First-principles data

| compound | space group | case | experiment | functional | result |
|---|---|---|---|---|---|
| Nb2Cu5Al | Pmmm | - | - | r2SCAN meta-GGA | electronic density of states near the Fermi level (within about 0.2 eV) 1.239 states/eV per atom |
| CaAu<sub>5</sub>Si<sub>2</sub> | Immm | - | - | revTPSS | electronic density of states near the Fermi level (within about 0.2 eV) 0.316 states/eV per atom |
| Y<sub>2</sub>Sc<sub>2</sub>BiTe<sub>3</sub> | Cmmm | - | - | SCAN | electronic density of states near the Fermi level (within about 0.2 eV) 0.587 states/eV per atom |
| Au<sub>2</sub>SnSb<sub>2</sub> | R-3m | (0001) in-plane biaxial strain of +3%, no out-of-plane cell relaxation | - | HSE06 hybrid DFT | electronic density of states near the Fermi level (within about 0.2 eV) 0.424 states/eV per atom; ΔE vs. the undeformed cell 20.68 meV/atom; average of the two in-plane principal stresses (tension taken as positive) 4.251 GPa |
| Ni<sub>2</sub>AuAl<sub>5</sub> | P2 | - | - | DFT-LDA | electronic density of states near the Fermi level (within about 0.2 eV) 0.316 states/eV per atom |
| Mg<sub>4</sub>Sn<sub>3</sub> | Immm | under 2 GPa pressure | - | r2SCAN+SOC | electronic density of states near the Fermi level (within about 0.2 eV) 0.360 states/eV per atom |
| RhPdIn<sub>2</sub> | P4/mmm | initial symmetry P4/mmm, configuration 2 | - | vdW-DF-cx | electronic density of states near the Fermi level (within about 0.2 eV) 0.515 states/eV per atom; mean magnitude of the group velocity on the Fermi surface 5.017 10⁵ m/s |
| Ni<sub>2</sub>Pd<sub>2</sub>SbAs | P4mm | - | - | r2SCAN meta-GGA | electronic density of states near the Fermi level (within about 0.2 eV) 0.717 states/eV per atom |
| TaNiGa | Cmcm | - | - | DFT-LDA | electronic density of states near the Fermi level (within about 0.2 eV) 0.443 states/eV per atom |
| PdPt<sub>3</sub>GeSi<sub>3</sub> | R3m | - | - | DFT (PBEsol) | electronic density of states near the Fermi level (within about 0.2 eV) 0.203 states/eV per atom |
| fcc Co | - | -1% uniaxial deformation along [001] | Co (cubic close-packed (fcc), nanocrystalline, Fm-3m): ordered moment = 1.8 μB (film, 21.6 nm, for Co, 300 K, SQUID magnetometry) | DFT (PBEsol) | electronic density of states near the Fermi level (within about 0.2 eV) 1.127 states/eV per atom; mean magnitude of the group velocity on the Fermi surface 3.781 10⁵ m/s; DOS spin polarization near E<sub>F</sub> -73.74 %; largest local spin magnetic moment μ<sub>spin</sub> 1.696 μB; ΔE vs. the undeformed cell 0.598 meV/atom; uniaxial stress (tension positive) -1.709 GPa |
| TaTe2 | Fmm2 | - | - | MS1 | electronic density of states near the Fermi level (within about 0.2 eV) 0.892 states/eV per atom; mean magnitude of the group velocity on the Fermi surface 2.715 10⁵ m/s |